* PtGeTe2Br2 [#156]: HSE06 calculated bandgap energy 1.1 eV
* Cs3Cd8Sn [#119]: r2SCAN density 5.71 g/cm^3, formation energy with respect to competing phases 54 meV atom⁻¹, crystal binding energy relative to isolated atoms 1.26 eV/atom, DOS at EF 0.72 per eV per atom
* W4GeTe [#51]: PBE V/N 19 Å³/atom
* SrRhF7 [#4]: r2SCAN reaction energy for F2 evolution 0.98 eV per molecule, first-step weight loss due to F2 release 5.9 %
* Ag3CoF6 [#12]: r2SCAN+U density 5.43 g/cm^3
* Ba2GeSe4 [#11]: r2SCAN+rVV10 net magnetic moment μ 0.0 Bohr magnetons per atom
* Gd2Ru3Os2Ga9 [#107]: r2SCAN V/N 16 Å³/atom
* LaBiOS2 [#11]: r2SCAN+rVV10 net magnetic moment μ 0.0 Bohr magnetons per atom
* La2TeI2 [#166]: r2SCAN+rVV10 density 5.73 g/cm^3, crystal binding energy relative to isolated atoms 4.48 eV/atom, DOS at EF 0.22 per eV per atom
* ScNi2Si [#63]: r2SCAN net magnetic moment μ 0.0 Bohr magnetons per atom
* LiMn2AsO6 [#1]: r2SCAN+U V/N 10 Å³/atom
* K4Cu3O6 [Cm]: r2SCAN maximum local moment m_max 0.56 Bohr magnetons, saturation magnetization 0.05 T, energy gain of the FM state over the most stable alternative spin configuration 3 meV per magnetic atom
* ZnSnP2 [R3m]: r2SCAN V/N 23 Å³/atom
* CoVF9 [#1]: r2SCAN+U calculated minimum direct band gap 1.99 eV
* SrSiTeO6 [#149]: r2SCAN V/N 13 Å³/atom
* TmAgTe2 [P-3m1]: HSE06 (remark: 4f levels left out) calculated bandgap energy 1.2 eV
* Ta2Os3Be [#194]: r2SCAN density 17.83 g/cm^3, crystal binding energy relative to isolated atoms 7.56 eV/atom, DOS at EF 0.57 per eV per atom
* PO2 [Cmc21]: r2SCAN+rVV10 net magnetic moment μ 0.0 Bohr magnetons per atom
* HoCu3Fe4O12 [Im-3]: r2SCAN linear response linear-response magnon bandwidth W 100 meV, Curie-Weiss temperature from linear response -877 K, magnon velocity from linear response 31.3 km/s
* Na2SrO2 [#43]: r2SCANh heat of formation -1.9 eV/atom
* Cs2PtTe3 [#12]: HSE06 calculated bandgap energy 0.0 eV
* Mg2MnN2 [#12]: r2SCAN density 3.69 g/cm^3, formation energy with respect to competing phases 61 meV atom⁻¹, crystal binding energy relative to isolated atoms 3.99 eV/atom
* Ba2CdAs2 [#72]: r2SCAN+rVV10 V/N 32 Å³/atom; vs experimental value: Ba2CdAs2 (Cmc21): volume 32.18 Å³/atom (150 K, diffraction)
* CdOsF6 [#148]: r2SCAN V/N 14 Å³/atom